DFT results

Within HSE06, the (11-20) surface of CsNO3 [P31] (ending in O over 2 O and Cs3N3O2, from the bulk band edges) is found to have a VBM depth below vacuum of 7.20 eV.
Within HSE06, the (110) surface of TiSn7O16 [Immm, No. 71] (terminated by 4 O over 4 Sn, from the bulk band edges) is found to have a VBM depth below vacuum of 9.26 eV.
The (011) surface of scottyite (BaCu2Si2O7) (terminated by O over O and Si, from the bulk band edges) was studied in r²SCAN, where its VBM depth below vacuum equals 6.36 eV.
Within r²SCAN, the (01-12) surface of Ti2Ru3As2 [R3m] (ending in As over As and 2 Ru, from the bulk band edges) is found to have a VBM depth below vacuum of 4.95 eV.
Within HSE06, the (001) surface of CuInSnSe4 [I-4, No. 82] (terminated by 2 Se over CuIn, from the bulk band edges) is found to have a VBM depth below vacuum of 5.92 eV.
The (100) surface of CuIn2AsTe2 [I-4m2, No. 119] (terminated by CuIn2AsTe2 over CuIn2AsTe2, from the bulk band edges) was studied in HSE06, where its VBM depth below vacuum equals 5.05 eV.
The (010) surface of Na2MgCl4 [Pbam, No. 55] (terminated by Na over Cl, from the bulk band edges) was studied in HSE06, where its VBM depth below vacuum equals 8.30 eV.
Measurements on CdS (P63mc) find an ionisation energy of 7.26 eV (photoemission). Within HSE06, the (10-10) surface of wurtzite CdS [P63mc] (ending in CdS over CdS, from the bulk band edges) is found to have a VBM depth below vacuum of 6.72 eV.